crystal, symmetry, system, functional, remark, result, experimental value
CoAl4, "Ccce, no. 68", -, DFT (PBEsol), -, atomic volume 16.2 A^3/atom, -
Sr3MgCoO6, R-3c, no spin, DFT (PBEsol), -, E − E(FM start) 120.8 meV per Co atom, -
InCu7O4, "C2/m, no. 12", -, DFT (PBEsol), doubtful: the gap is so narrow that the bands may be inverted, hole conductivity effective mass (directional harmonic mean) 1.369 m₀, -
HfZrO4, "P-4m2, no. 115", -2% biaxial strain in the (001) plane, DFT (PBEsol), -, lattice strain Δd/d_0 of the (001) planes 0.960 %, -
HfZr3Ti2N6, "Amm2, no. 38", -1.5% biaxial strain in the (001) plane, DFT (PBE), -, atomic volume 11.1 A^3/atom, -
AuCu3-type ScIn3, "Pm-3m, no. 221", -, SevenNet-l3i5 (machine-learned potential), -, atomic volume 23.3 A^3/atom, volume 22.18 Å³/atom (diffraction)
SrSnO3, "Pm-3m, no. 221", on the lattice of SrRuO3, MACE-MPA-0 (machine-learned potential), -, bulk modulus B_0 227 GPa, -
MoS2, -, "2D form, +1% biaxial strain in its plane", MACE-MPA-0+D3(BJ) (machine-learned potential), -, elastic strain energy 2.739 meV/atom; mean in-plane stress (σ_xx + σ_yy)/2 (negative in compression) 1.402 N/m, -
TlAlTi2S6, "Pmm2, no. 25", -, GW (G0W0 from PBEsol), -, calculated E_g (direct) 2.288 eV, -
Li2ZrSeO6, "R3, no. 146", -, PET-OMat-S+D3(BJ) (machine-learned potential), -, bulk modulus B_0 140 GPa, -
HfZrTi2O8, Cmm2, -, DFT-LDA, doubtful, electron effective mass m* 3.39 m₀, -
alpha′-Ag3In, "Pm-3m, no. 221", +2% uniaxial strain along [001], DFT (PBE), -, mean magnitude of the group velocity on the Fermi surface 11.73 10⁵ m/s, -
Mg2Co3Cu3C2, P-4m2, at 7.5 GPa, DFT-LDA, -, calculated bandgap 0.00 eV, -
In3Al3PAs5, "P3m1, no. 156", -, DFT-LDA, -, a-axis lattice constant 4.103 Å; unit-cell edge length c 20.13 Å; density 4.701 g/cc; mean distance to the closest neighbouring atom 2.472 Å; shortest In–X distance (X in the first shell) 2.561 Å; longest In bond length in the first coordination shell 2.614 Å, -
wurtzite ZnO, -, +2% uniaxial strain along [11-20], HSE06@PBE, -, calculated bandgap 2.41 eV, "unstrained ZnO (hexagonal, P63mc): band gap 3.3 eV"
LaFeO3, P3m1, -, DFT (PBE), doubtful, calculated bandgap 0.59 eV, -
SrVP2, Cmce, -, r2SCAN meta-GGA, -, calculated bandgap 0.00 eV, -
HfZrCl8, "P2, no. 3", -, PBE+D3(BJ), -, ⟨d⟩ from the Zr site to its 6 NNs 2.502 Å, -
vacancy-ordered double perovskite Cs2SnCl6, "Fm-3m, no. 225", "+2% biaxial strain in the (001) plane, other dimensions held", DFT (PBE), -, calculated E_g (direct) 2.693 eV, "unstrained Cs2SnCl6 (vacancy-ordered double perovskite, Fm-3m): band gap 3.9 eV"
Co3Cu2, "Immm, no. 71", -, DFT-LDA, -, density of states within about 0.2 eV of the Fermi energy 1.067 states/eV per atom; spin polarization P close to the Fermi level -65.39 %; maximum spin magnetic moment on a single atom 1.456 Bohr magnetons, -
PbHgS2, "P-4m2, no. 115", -, r2SCAN meta-GGA, -, atomic volume 30.6 A^3/atom, -
ZrVN2, "P4/mmm, no. 123", -, DFT (PBEsol), -, min. optical phonon freq. at Γ (imag. as negative) 149.5 cm⁻¹, -
Sr2TiRuO6, "P4/mmm, no. 123", +1.2% biaxial strain in the (100) plane, DFT (PBEsol), -, density of states within about 0.2 eV of the Fermi energy 0.345 states/eV per atom; spin polarization P close to the Fermi level 18.57 %; maximum spin magnetic moment on a single atom 0.379 Bohr magnetons, -
HfZrN2, "P-6m2, no. 187", "+3.6% uniaxial strain along [0001], other dimensions held", r2SCAN meta-GGA, doubtful, mean magnitude of the group velocity on the Fermi surface 5.548 10⁵ m/s, -
AlTaO4, "Pnc2, no. 30", -, DFT (PBEsol), -, E_f -2.96 eV/atom, -
TiSnTe4, "P2/m, no. 10", -, DFT-LDA, -, density of states within about 0.2 eV of the Fermi energy 0.563 states/eV per atom, -
alpha-MgSO4, -, "-1.5% biaxial strain in the (001) plane, other dimensions held", r2SCAN meta-GGA, -, calculated bandgap 6.85 eV, -
Ba3SrTa2O9, P-3m1, -3% biaxial strain in the (0001) plane, HSE06@PBE, -, calculated bandgap 5.13 eV, -
CaF2-type NiSi2, -, -2% uniaxial strain along [110], DFT (PBE), -, density of states within about 0.2 eV of the Fermi energy 0.294 states/eV per atom; mean magnitude of the group velocity on the Fermi surface 6.417 10⁵ m/s, -
AlB5P6, "Amm2, no. 38", -, GFN1-xTB (tight binding), -, atomic volume 17.6 A^3/atom, -
Ni2CuAl2, "P3m1, no. 156", -, MACE-MPA-0 (machine-learned potential), without LO-TO splitting, highest-frequency Γ mode without LO–TO splitting 362 cm⁻¹, -
Mg3SeTe2, Imm2, +0.75% biaxial strain in the (010) plane, DFT (PBEsol), -, calculated E_g (direct) 2.107 eV, -